formula  space group  system  method  theoretical bandgap energy [eV]  experiment
wurtzite gallium phosphide  No. 186  (10-10) biaxial strain, ε∥ = +1.5%, ε⊥ = 0  TASK  2.16  GaP (P63mc): band gap 2.19 eV (nanostructure, film, 10 K, photoluminescence excitation)
ordered In0.5Al0.5P0.25Sb0.75  No. 25  -  PBEsol+D3(BJ)+SOC  0.29  -
ordered Sr0.5Ca0.5O  No. 141  -  HSE06  5.02  -
Si2Se3O  C2  -  HSE06  3.50  -